Calculations on TiZr2SiO8 (Cmm2) with GGA-PBE yield a volume per atom of 11 Å³/atom.

Calculations on double perovskite Cs2InSbBr6 (ε_biax = -3% in the (111) plane) with GGA-PBEsol yield a volume per atom of 38 Å³/atom.

Calculations on Ga4Se3S (P3m1) with MACE-MPA-0+D3(BJ) (machine-learned potential) yield a volume per atom of 24 Å³/atom.

Calculations on fluorite-type CoSi2 (Fm-3m) with r²SCAN yield a volume per atom of 13 Å³/atom. Measurements on it find a volume of 12.87 Å³/atom (diffraction).

With GGA-PBE, we obtain for Li2GaAlO4 (C2/m) (ε_biax = +3% in the (001) plane) a volume per atom of 9 Å³/atom.

With MACE-MPA-0 (machine-learned potential), we obtain for LaYCuO4 (Aem2) (ε_biax = -1.2% in the (010) plane) a volume per atom of 13 Å³/atom.

With r²SCAN, we obtain for Mg2CdZnO4 (C2/m) a volume per atom of 11 Å³/atom.

With PET-OMAD-S (machine-learned potential), we obtain for InGaS3 (R3c) (ε_biax = -0.8% in the (0001) plane) a volume per atom of 20 Å³/atom.